Calculated properties

| Crystal | Symmetry | System | Method | Share of the lattice thermal conductivity that is tunnelling between modes at 300 K by the Boltzmann equation in a learned potential [%] | Share of the heat-carrying phonons' scattering that is by four-phonon collisions at 300 K by the Boltzmann equation in a learned potential [%] | Free path beyond which half of the heat is carried at 300 K by the Boltzmann equation in a learned potential [nm] | Lattice thermal conductivity along a at 300 K by the Boltzmann equation in a learned potential [W/(m K)] | Lattice thermal conductivity along b at 300 K by the Boltzmann equation in a learned potential [W/(m K)] | Lattice thermal conductivity along c at 300 K by the Boltzmann equation in a learned potential [W/(m K)] | experiment |
|---|---|---|---|---|---|---|---|---|---|---|
| lanthana (La2O3) | R-3c | temperature: 300 | Boltzmann equation in PET-MAD, on a structure that the potential relaxed and DFT didn't | 5.31 | 4.7 | 52.9 | 6.77 | 6.77 | 4.91 | - |
| CoMn4O5 | Ima2 | temperature: 300 | Boltzmann equation in PET-OMat, on a structure that the potential relaxed and DFT didn't | 6.86 | 8.2 | 24.4 | 4.55 | 5.88 | 8.31 | - |
| MgBeF4 | I41/a | temperature: 300 | Boltzmann equation in PET-MAD, on a structure that the potential relaxed and DFT didn't | 22.13 | 15.4 | 2.2 | 4.13 | 4.13 | 2.06 | - |
| aluminium vanadate (AlVO4) | Cmcm | temperature: 300 | Boltzmann equation in PET-MAD, on a structure that the potential relaxed and DFT didn't | 2.00 | 3.6 | 43.6 | 25.26 | 21.90 | 18.63 | - |
| YN | P63/mmc | temperature: 300 | Boltzmann equation in PET-MAD, on a structure that the potential relaxed and DFT didn't | 3.55 | 6.5 | 7.5 | 8.62 | 8.62 | 11.87 | - |
| Mg4NiO5 | I4/m | temperature: 300 | Boltzmann equation in PET-OMat, on a structure that the potential relaxed and DFT didn't | 3.62 | 7.0 | 75.4 | 19.95 | 19.95 | 23.08 | - |
| barium tin oxide (BaSnO3) | Pm-3m | temperature: 300 | Boltzmann equation in PET-MAD, on a structure that the potential relaxed and DFT didn't | 3.19 | 10.1 | 12.7 | 8.98 | 8.98 | 8.98 | thermal conductivity = 9.7 W/(m K) (polycrystal, 95% dense, 295 K, from thermal diffusivity and heat capacity), thermal conductivity = 9.7 W/(m K) (ceramic, 298 K, 95% dense, laser flash) |
| CuAl3SiAs4Se | P1 | temperature: 300 | Boltzmann equation in PET-MAD, on a structure that the potential relaxed and DFT didn't | 0.82 | 7.6 | 208.2 | 12.27 | 12.24 | 11.68 | - |
| BaHfV2O6 | Cmc21 | temperature: 300 | Boltzmann equation in PET-OMat, on a structure that the potential relaxed and DFT didn't | 10.55 | 6.4 | 12.2 | 3.35 | 3.01 | 1.78 | - |
| K6Cd3V4S16 | I-43d | temperature: 300 | Boltzmann equation in PET-MAD, on a structure that the potential relaxed and DFT didn't | 42.72 | 11.1 | 22.0 | 0.51 | 0.51 | 0.51 | - |
| Li5BaYCdBi2Sb2 | P3m1 | temperature: 300 | Boltzmann equation in PET-MAD, on a structure that the potential relaxed and DFT didn't | 17.22 | 13.3 | 15.5 | 0.99 | 0.99 | 0.63 | - |
| Be2Ge3O8 | P2/m | temperature: 300 | Boltzmann equation in PET-MAD, on a structure that the potential relaxed and DFT didn't | 2.00 | 3.0 | 85.4 | 21.82 | 42.08 | 17.18 | - |
| CaZn2N2 | P-3m1 | temperature: 300 | Boltzmann equation in PET-MAD, on a structure that the potential relaxed and DFT didn't | 2.43 | 6.3 | 33.8 | 10.59 | 10.59 | 8.59 | - |
| CaHf5TiTaCo7Sb7As | R3m | temperature: 300 | Boltzmann equation in PET-MAD, on a structure that the potential relaxed and DFT didn't | 4.56 | 3.8 | 41.5 | 7.78 | 7.78 | 2.12 | - |
| Tl4Al3Si3O12Cl | P-43n | temperature: 300 | Boltzmann equation in PET-MAD, on a structure that the potential relaxed and DFT didn't | 35.24 | 14.0 | 2.9 | 1.59 | 1.59 | 1.59 | - |
| MgNb2O4 | Pmma | temperature: 300 | Boltzmann equation in PET-MAD, on a structure that the potential relaxed and DFT didn't | 1.05 | 3.4 | 37.7 | 7.34 | 33.26 | 27.97 | - |